[PET-OMat-S (machine-learned potential)] monoclinic ordered Cu₂Sn₀.₅Si₀.₅O₄ (P2/m), +3% biaxial strain parallel to (001): mean atomic volume = 10.9 Å³/atom
[HSE06] tetragonal BaMnSb₂ (I4/mmm), +0.5% biaxial strain parallel to (001): largest atomic spin magnetic moment = 4.324 μB; vs lab value: BaMnSb2 (I4/mmm): ordered moment 3.95 μB (for Mn, at 4 K, by neutron diffraction, on a single crystal)
[MS2] rhombohedral K₄CdP₂ (R3̄m), uniaxial strain ∥ [112̄0]: -1.6%: CBM effective mass = 0.29 m0
[PBE+D3(BJ)] hexagonal ordered W₀.₅Mo₀.₅Te₂ (P6̄m2): compression modulus = 48 GPa
[PBEsol] orthorhombic AgAuS (Fddd), +1.2% biaxial strain parallel to (001): a-axis length = 9.669 Å, unit cell dimension b = 10.11 Å, c-axis length = 9.932 Å, theoretical density = 9.223 g cm⁻³, average nearest-neighbour interatomic distance = 2.411 Å, minimum first-shell coordination distance d_min of S = 2.307 Å; vs lab value: unstrained AgAuS (petrovskaite): density 9.44 g/cm³ (X-ray density)
[PBE0@PBE] orthorhombic HfSnO₄ (Pnc2): computed band gap = 5.52 eV
[PW91] YHf2Zr (Pmm2), +3.6% uniaxial strain along [001]: computed band gap = 0.00 eV
[r2SCAN] hexagonal MnTe (P6₃/mmc), +2% biaxial strain parallel to (112̄0): largest atomic spin magnetic moment = 4.045 μB; vs lab value: MnTe (P63/mmc): ordered moment 4.62 μB (for Mn, at 2 K, by neutron diffraction, on a single crystal)
[PBE+U] trigonal Ba₃Nb₂VO₉ (P3̄m1): largest atomic spin magnetic moment = 2.470 μB
[LAK] rhombohedral NaYbS₂ (R3̄m), uniaxial strain ∥ [0001]: -2%: mean atomic volume = 21.7 Å³/atom; vs lab value: unstrained NaYbS2 (R-3m): volume 22.07 Å³/atom (diffraction)
[LDA] InSe, two-dimensional structure: CBM effective mass = 0.17 m0
[r²SCAN+rVV10] NbMoSe₂Te₂, two-dimensional structure, +1.5% in-plane biaxial strain: D(E) averaged from about 0.2 eV below to about 0.2 eV above EF = 0.436 states/eV per atom
[PBEsol] AlGaO3 (R3c), +0.5% uniaxial strain along [0001]: CBM effective mass = 0.33 m0
[PBE] rhombohedral ordered In₀.₅Ga₀.₅P₀.₅As₀.₅ (R3m), uniaxial strain ∥ [112̄0]: -0.75%: c-axis length = 20.30 Å, theoretical density = 4.824 g cm⁻³, average nearest-neighbour interatomic distance = 2.457 Å, minimum first-shell coordination distance d_min of In = 2.550 Å, longest center-to-vertex distance in the In coordination polyhedron = 2.671 Å, strain averaged over the two transverse directions = 0.178 %
[PBEsol] half-Heusler MgCuBi (F-43m): mean atomic volume = 21.2 Å³/atom
[HSE06@PBE] hexagonal MgO (P6₃mc): computed minimum direct band gap = 5.060 eV; vs lab value: MgO (Fm-3m): band gap 7.7 eV (approximate)
[MACE-MPA-0 (machine-learned potential)] monoclinic ZnTiO₃ (C2/m) (remark: without LO-TO splitting): highest optical phonon frequency at Γ = 791 1/cm
[PBE] rocksalt ScN (remark: without LO-TO splitting): highest optical phonon frequency at Γ = 286 1/cm; vs lab value: ScN (Fm-3m): highest zone-centre phonon 340.7 cm⁻¹ (film, spectroscopic ellipsometry)
[HSE06@PBE] Bi3SbTe6, sheet, -2.4% uniaxial strain along a shortest lattice vector: computed band gap = 1.26 eV
[PW91] hexagonal PbBPF₁₀ (P6̄2m) (remark: doubtful: it includes the strain energy of another functional's geometry): heat of formation = -2.66 eV atom⁻¹
[PBE] rhombohedral SiC (R3̄m), uniaxial strain ∥ [112̄0]: +1.6% (remark: without LO-TO splitting): highest optical phonon frequency at Γ = 867 1/cm; vs lab value: unstrained SiC (3C (zinc blende), F-43m): highest zone-centre phonon 797.5 cm⁻¹ (292 K, FTIR reflectance)
[PET-MAD-S 1.6 (machine-learned potential)] PbMgSSe (Pmm2): heat of formation = -0.99 eV atom⁻¹
[PBEsol] HfZr2NbO8 (Pmm2), +1% biaxial strain in the (001) plane: strain energy Es = 3.719 meV atom⁻¹, mean biaxial stress (tension positive) = 5.773 GPa
[HSE06@PBE] trigonal ordered AlAs₀.₅Sb₀.₅ (P3m1), +2% biaxial strain parallel to (0001): computed band gap = 0.75 eV